{"formula": "ordered InSe0.5S0.5", "sg": "P-3m1", "xc": "PET-OMat-S+D3(BJ) (machine-learned potential)", "volume [Å3/atom]": 27.9}
{"formula": "low quartz (SiO2)", "xc": "PET-OMat-S (machine-learned potential)", "volume [Å3/atom]": 13.3, "experimental value": "volume 12.58 Å³/atom (298 K, diffraction)"}
{"formula": "Cu2O", "sg": "Pn-3m", "xc": "PET-OMat-S+D3(BJ) (machine-learned potential)", "volume [Å3/atom]": 12.7, "experimental value": "volume 12.96 Å³/atom (diffraction)"}
{"formula": "PtS2", "sg": "P-3m1", "xc": "PBE+D3(BJ)", "volume [Å3/atom]": 17.3, "experimental value": "volume 18.26 Å³/atom (diffraction)"}
{"formula": "ordered Sn0.5Ge0.5", "sg": "P-3m1", "xc": "DFT-PBE", "volume [Å3/atom]": 30.1}
{"formula": "Si4Ge3C", "sg": "P-43m", "xc": "DFT-PBEsol", "volume [Å3/atom]": 17.9}
{"formula": "Si2GeN4", "sg": "I-42d", "xc": "GFN1-xTB (tight binding)", "volume [Å3/atom]": 10.9}
{"formula": "GaAlNAs", "sg": "P3m1", "xc": "PET-OMAD-S (machine-learned potential)", "volume [Å3/atom]": 16.5}
{"formula": "ordered Cd0.5Zn0.5S", "sg": "R3m", "xc": "WC", "volume [Å3/atom]": 22.2}
{"formula": "ordered AgBr0.25Cl0.75", "sg": "Pm-3m", "xc": "GFN1-xTB (tight binding)", "volume [Å3/atom]": 22.6}
{"formula": "Rh2CoNiTiAl3", "sg": "Amm2", "xc": "DFT-PBEsol", "volume [Å3/atom]": 12.8}
{"formula": "ordered PbSe0.5S0.5", "sg": "P4/mmm", "xc": "DFT (LDA)", "volume [Å3/atom]": 26.2}